We ran MACE-MPA-0 (machine-learned potential) on HfZrCN (space group R3m) and found that its volume is 12.3 Å³/atom.
When the Ti-Ta-Ru compound TiTa5Ru6 (space group P2/m) (P = 6 GPa) is calculated with PET-OMAD-S (machine-learned potential), the volume is 14.9 Å³/atom.
When Y2Sc2AlInN6 (space group P2/m) (-1.5% biaxial strain in the (001) plane) is calculated with r²SCAN, the volume is 12.1 Å³/atom.
When the Fe-Ni compound FeNi5 (space group P-3m1) (+2.4% [0001] uniaxial strain) is calculated with GGA-PBE, the volume is 11.2 Å³/atom.
When the Nb-W compound NbW (space group Cmmm) is calculated with RPBE, the volume is 17.2 Å³/atom.
In the lab, MgTe (P63mc) shows a volume of 32.42 Å³/atom (diffraction). When wurtzite MgTe is calculated with GGA-PBE, the volume is 34.5 Å³/atom.
We ran DFT-LDA on Al3As2Sb (space group I-4m2) (+1% biaxial strain in the (001) plane) and found that its volume is 24.5 Å³/atom.
We ran GGA-PBEsol on WMoN2 (space group Cc) (+0.5% biaxial strain in the (010) plane) and found that its volume is 10.0 Å³/atom.